In the lab, YTaO4 (P2/c) shows a formation enthalpy of -2067 kJ/mol (M' monoclinic, powder, 298 K, oxide melt solution calorimetry with literature oxide enthalpies). Within PBEsol, M'-YTaO4 in P2/c is found to have an E_f of -3.37 eV atom⁻¹.

Within BLYP, RhPtCuAl6 in P4mm (remark: doubtful: it includes the strain energy of another functional's geometry) is found to have an E_f of -0.55 eV atom⁻¹.

Within r2SCAN+D3(BJ), GePSe in C2/m is found to have an E_f of -0.11 eV atom⁻¹.

Within r2SCAN, SrBa4Se4S in Immm is found to have an E_f of -2.38 eV atom⁻¹.

Within PBEsol, Y4SiGeSe2 in Cmmm is found to have an E_f of -1.43 eV atom⁻¹.

Within optPBE-vdW, SrCa2Te3 in C2/c is found to have an E_f of -1.76 eV atom⁻¹.

Within WC, Ba2AgB2O6 in C2/m (remark: doubtful: it includes the strain energy of another functional's geometry) is found to have an E_f of -2.32 eV atom⁻¹.

Within r2SCAN, ZrAgZn2 in Fm-3m is found to have an E_f of -0.18 eV atom⁻¹.

Within HSE06, A15 Ta3Sn is found to have an E_f of -0.13 eV atom⁻¹.

Within r2SCAN, YLuCu2Te4 in P2/m is found to have an E_f of -1.03 eV atom⁻¹.

Sc2TiAs3 in I4/mmm was studied in LAK (remark: doubtful: it includes the strain energy of another functional's geometry), where its E_f equals -1.17 eV atom⁻¹.

Within optPBE-vdW, In5GaP3Sb3 in P3m1 is found to have an E_f of -0.13 eV atom⁻¹.

Within MACE-MPA-0 (machine-learned potential), Si2CO6 in C222 is found to have an E_f of -2.22 eV atom⁻¹.

Sn7C3 in Cm was studied in PET-OMAD-S (machine-learned potential), where its E_f equals 0.59 eV atom⁻¹.

La3Ni2N3P2 in I4/mmm was studied in HSE06, where its E_f equals -1.28 eV atom⁻¹.

Within MACE-MPA-0 (machine-learned potential), Y3As2 in R-3m is found to have an E_f of -1.16 eV atom⁻¹.

Within PET-MAD-S 1.6 (machine-learned potential), ordered Ta0.25Nb0.75C in Pm-3m is found to have an E_f of -0.71 eV atom⁻¹.

LiBGeS4 in C2 was studied in r2SCAN, where its E_f equals -0.58 eV atom⁻¹.

Within LDA, Nb4Al3 in P6/mmm (remark: doubtful: it includes the strain energy of another functional's geometry) is found to have an E_f of -0.27 eV atom⁻¹.

Within PET-OMat-S (machine-learned potential), Hg4MnSe4Te in I-4 is found to have an E_f of -0.23 eV atom⁻¹.

Within r2SCAN+rVV10, Pb3GeSe4 in C2/m is found to have an E_f of -0.38 eV atom⁻¹.

VSn4Se10 in P-3m1 was studied in r2SCAN+D3(BJ), where its E_f equals -0.49 eV atom⁻¹.

Mn16GaGe in C2/m was studied in PET-OMat-S (machine-learned potential), where its E_f equals -0.03 eV atom⁻¹.

SrRu2Pb2 in I4/mmm was studied in HSE06 (remark: doubtful: it includes the strain energy of another functional's geometry), where its E_f equals 0.07 eV atom⁻¹.

Within AM05, ScPt2Ga7 in I4/mmm (remark: doubtful: it includes the strain energy of another functional's geometry) is found to have an E_f of -0.57 eV atom⁻¹.

C12Cl8N4S2 in C2/m was studied in r2SCAN+D4, where its E_f equals 0.23 eV atom⁻¹.

Ti2FeN in R-3m was studied in RPA@PBEsol (remark: doubtful: it includes the strain energy of another functional's geometry), where its E_f equals -0.88 eV atom⁻¹.

TiTa2Mo in F-43m was studied in PET-OMat-S (machine-learned potential), where its E_f equals 0.00 eV atom⁻¹.

Within PET-OMat-S (machine-learned potential), Cu2Cd2PSb in R3m is found to have an E_f of 0.13 eV atom⁻¹.

Within r2SCAN+rVV10, Au5Ag4 in I4/mmm (remark: doubtful: it includes the strain energy of another functional's geometry) is found to have an E_f of -0.06 eV atom⁻¹.

NbCo3Si5 in I-4m2 was studied in HSE06, where its E_f equals -0.31 eV atom⁻¹.

Within LDA, Sc5Ga4 in C2/m is found to have an E_f of -0.59 eV atom⁻¹.